{"formula": "Co-Ag-Al compound Co2AgAl", "sg": "#156", "case": "+1% [1-100] uniaxial strain", "xc": "SevenNet-l3i5 (machine-learned potential)", "volume [Å³/atom]": 13.9}
{"formula": "Ta-Au compound TaAu5", "sg": "#12", "case": "(001)-plane biaxial strain: +1.5%", "xc": "r2SCAN+D3(BJ)-ATM", "volume [Å³/atom]": 17.6}
{"formula": "indium tin sulfide InSnS3", "sg": "#162", "xc": "r2SCAN+D3(BJ)", "volume [Å³/atom]": 24.6}
{"formula": "Hf-Sc-In compound Hf6Sc2In", "sg": "#71", "xc": "DFT (r2SCAN)", "volume [Å³/atom]": 22.4}
{"formula": "orthorhombic SnS", "sg": "#62", "case": "-1.5% [010] uniaxial strain", "xc": "hybrid DFT (HSE06)", "volume [Å³/atom]": 25.3, "observed": "unstrained SnS (Pnma): volume = 24.54 Å³/atom (diffraction)"}
{"formula": "niobium molybdenum aluminum carbide Nb2MoAlC2", "sg": "#186", "xc": "DFT-LDA", "volume [Å³/atom]": 12.7}
{"formula": "Ir2ZnGa", "sg": "Fm-3m", "xc": "DFT (PBEsol)", "volume [Å³/atom]": 13.5}
{"formula": "full-Heusler TaFe2Al", "sg": "Fm-3m", "xc": "DFT (PBEsol)", "volume [Å³/atom]": 12.5}